First-principles data

* Co2Ge [Pnma]: GGA-PBEsol density ρ 9.517 g/cm3, mean nearest-neighbor separation 2.342 angstrom, lattice constant a 4.949 angstrom, b 3.769 angstrom, cell parameter along the c axis 7.129 angstrom, avg. distance from Ge to its 10 NNs 2.439 angstrom [expt.: a = 5.02, b = 3.82, c = 7.26 Å (orthorhombic Co2Si-type, XRD, on the paper's own axes); Co2Ge (hexagonal, P63/mmc): density = 8.91 g/cm³ (theoretical)]
* MoW<sub>2</sub>TaN<sub>4</sub> [P-6m2, no. 187]: HSEsol+SOC density of states N(E) averaged over approximately E<sub>F</sub> ± 0.2 eV 0.284 states/eV per atom
* RuYP [P-62m, no. 189], gold-on-ruthenium substitution (Au<sub>Ru</sub>), 1 in every 9 substituted: r2SCAN meta-GGA energy of substitution 0.70 eV
* CsGeO<sub>6</sub>I [P312, no. 149], neutral interstitial lithium (Li<sub>i</sub>), 27-atom supercell, referenced to the pure elements: HSE06 hybrid DFT formation energy -1.83 eV
* MgLaCu [P-62m], neutral Cu vacancy (9-fold site), 27-atom cell, from the pure elements: PET-OMat-S (machine-learned potential) formation energy 0.76 eV
* Ir2Ni5Ga [Fmmm], Ge substituting for Ga, 1 in 4: optB86b-vdW density of states N(E) averaged over approximately E<sub>F</sub> ± 0.4 eV 1.353 states/eV per atom
* Al<sub>4</sub>Co [I4/mmm, no. 139], silicon-on-aluminum substitution (Si<sub>Al</sub>) (12-fold site), 1 in every 36 substituted: r2SCAN meta-GGA density of states N(E) averaged over approximately E<sub>F</sub> ± 0.4 eV 0.416 states/eV per atom
* Ba2AlTe4 [P21/m], neutral Ba vacancy (9-fold site), 28-atom cell: AM05 (remark: doubtful) density of states N(E) averaged over approximately E<sub>F</sub> ± 0.4 eV 0.060 states/eV per atom
* AlMn [Pm-3m, no. 221], magnesium-on-manganese substitution (Mg<sub>Mn</sub>), 1 in every 16 substituted: r2SCAN+rVV10 (remark: doubtful) net μ<sub>spin</sub> per cell 47.94 μ_B
* NbTaGa<sub>2</sub>Sr<sub>2</sub>O<sub>10</sub> [P-1, no. 2]: MS1 strong optical absorption onset E<sub>onset</sub> at 10 μm⁻¹ 4.419 eV, reflectance at 589 nm 12.63 %, real refractive index (589 nm) 2.102, Im(ñ) at 589 nm 0.000, real refractive index (193 nm) 1.738, Im(ñ) at 193 nm 1.048
* SrLaFeSnO6 [Pc], Al substituting for Sn, 1 in 4: HSE06 hybrid DFT (remark: not the ground state) calculated largest energy gap near the Fermi level 2.722 eV, calculated HOMO-LUMO gap 0.000 eV, net μ<sub>spin</sub> per cell 19 μ_B, max. atomic spin moment m<sub>s</sub> 4.097 μ_B
* Ni<sub>2</sub>Y<sub>7</sub>Se<sub>2</sub> [Imm2, no. 44]: PBEsol+DMFT highest long-lived on-site d-electron moment in the paramagnetic (PM) phase 0.015 μ_B, largest instantaneous d-shell magnetic moment 1.035 μ_B, m*/m<sub>band</sub> 1.032
* BIn3Sb2As2 [Cmm2]: GGA-PBEsol cell volume per atom 26.7 Å³/atom
* ordered Hf<sub>0.75</sub>Ti<sub>0.25</sub>Te<sub>2</sub> [R-3m, no. 166]: rVV10 second-order elastic constant C<sub>33</sub> 37.83 GPa, second-order elastic constant C<sub>44</sub> 5.04 GPa, Poisson's ratio (Hill) 0.304
* GeSb<sub>2</sub>Te<sub>4</sub> [Pbam, no. 55]: rev-vdW-DF2 ΔH<sub>f</sub> -0.02 eV/atom [expt.: GeSb2Te4 (phase not stated): formation enthalpy = -92 kJ/mol]
* RhInF<sub>6</sub> [C2/m, no. 12], 2D form, layer count 3: HSE06+D3 E<sub>vac</sub> − E<sub>CBM</sub> 5.03 eV
* W<sub>3</sub>Ta<sub>5</sub> [P4/mmm, no. 123], scandium-on-tantalum substitution (Sc<sub>Ta</sub>) (site 3 of 3), 1 in every 20 substituted: r2SCAN meta-GGA density of states N(E) averaged over approximately E<sub>F</sub> ± 0.4 eV 0.932 states/eV per atom
* SnIn<sub>2</sub>Au<sub>6</sub> [C2/m, no. 12], neutral gold vacancy (V<sub>Au</sub>) (next to 5 Au, 4 In and 1 Sn), 27-atom simulation cell: GGA-PBEsol average displacement of first-nearest-neighbor atoms away from the defect site -0.021 angstrom, largest displacement of a host atom 0.275 angstrom
* PdLaMg<sub>2</sub> [Cmcm, no. 63], (110)-oriented surface, film thickness 11.9 Å: r2SCAN+SOC (remark: doubtful: it includes the strain energy of another functional's geometry) γ<sub>surf</sub> 1.06 J m-2
* ZnSr<sub>4</sub> [Pm-3m, no. 221], aluminum-on-zinc substitution (Al<sub>Zn</sub>), 1 in every 8 substituted: GGA-PBEsol energy of substitution 0.47 eV
* InGaAl2O6 [C2/c], (001) surface, 10.4 Å film: GGA-PBEsol E<sub>vac</sub> − E<sub>CBM</sub> 5.34 eV
* Ti<sub>8</sub>C<sub>3</sub>N<sub>4</sub> [C2/m, no. 12], phosphorus-on-carbon substitution (P<sub>C</sub>) (site 2 of 2), 1 in every 6 substituted: HSE06 hybrid DFT energy of substitution 2.09 eV
* Sr2IrZn7 [P-4m2], neutral Zn vacancy (site 3 of 5), 30-atom cell, from the pure elements: SG4 (remark: doubtful: it includes the strain energy of another functional's geometry) formation energy 1.17 eV
* Al<sub>3</sub>NiPt<sub>4</sub>Y<sub>2</sub> [P-4m2, no. 115]: r2SCAN meta-GGA density of states N(E) averaged over approximately E<sub>F</sub> ± 0.4 eV 0.541 states/eV per atom